Simulation summary

When yttrium orthoaluminate in R-3c, no. 167 is calculated with r2SCAN (remark: doubtful: the cell is unstable against strain in DFT), the bulk elastic modulus is 211 GPa. As measured, YAlO3 (Pnma) has a bulk modulus of 192 GPa (isothermal equation of state from diffraction to 8.8 GPa).
When an intermetallic SrZn<sub>2</sub>Ag(110) slab in P4/mmm, no. 123 (film 4.9 angstroms in thickness) is calculated with PBEsol, the surface formation energy is 0.49 J m-2.
When a freestanding sheet of indium monotelluride in P6<sub>3</sub>/mmc, no. 194 (3 layers thick) is calculated with PBE+D3, the ionization potential (IP) is 4.93 eV.
When a neutral Si vacancy (VSi) in C<sub>2</sub>SiTa in P3m1, no. 156 (pure-element reservoirs, 36-atom supercell) is calculated with vdW-DF-cx (remark: doubtful: it includes the strain energy of another functional's geometry), the ΔE<sub>f</sub> is 3.56 eV.
We ran LDA on a freestanding sheet of indium gallium selenide (InGaSe<sub>2</sub>) in P-3m1, no. 164 (3 layers thick) (remark: doubtful) and found that its ionization potential (IP) is 5.55 eV.
We ran LDA on a neutral Ti-on-Ni antisite in Ti2MoNi in Fm-3m (32-atom cell) and found that its near-Fermi-level density of states (DOS, window half-width ≈ 0.4 eV) is 0.783 states/eV per atom.
When a Cd<sub>4</sub>S<sub>3</sub>Se<sub>2</sub>Zn(100) slab in Imm2, no. 44 (film 8.2 angstroms in thickness) is calculated with r2SCAN (remark: doubtful: it includes the strain energy of another functional's geometry), the surface formation energy is 0.38 J m-2.
We ran r2SCAN on Br at the Se position (BrSe) in Ca<sub>2</sub>SeTe in R3m, no. 160 (doped with 25% bromine) (remark: doubtful) and found that its net spin magnetic moment per cell is 0.437 Bohr magnetons and its maximum site-projected spin moment is 0.015 Bohr magnetons.
When an intermetallic PtNi<sub>2</sub>(110) slab in I4/mmm, no. 139 (film 5.6 angstroms in thickness) is calculated with EAM (force field), the surface formation energy is 2.37 J m-2.
We ran LDA on GeS<sub>2</sub>Sn in Cm, no. 8 and found that its V/N is 21.0 A^3/atom.
We ran HSE03 on antifluorite sodium sulfide and found that its calculated minimum direct energy gap is 3.305 eV.
We ran PBEsol on the (10-10) facet of melonite (nickel ditelluride) (film 10.0 angstroms in thickness) and found that its surface formation energy is 0.61 J m-2.
We ran rSCAN on YNi2Rh3 in Cmmm and found that its V/N is 15.3 A^3/atom.
We ran HSE06@PBE on the (0001) surface of ilmenite-type LiNbO3 in R-3 (18.9 Å film) and found that its ionization potential (IP) is 7.90 eV.
When Pt at the Co position (PtCo) in CaF2-type cobalt disilicide (1 out of 8) is calculated with PBE, the near-Fermi-level density of states (DOS, window half-width ≈ 0.4 eV) is 0.303 states/eV per atom.
We ran PBEsol on the (001) surface of HfTa2Si6 in C222 (6.6 Å film) and found that its E<sub>vac</sub> − E<sub>F</sub> is 4.19 eV.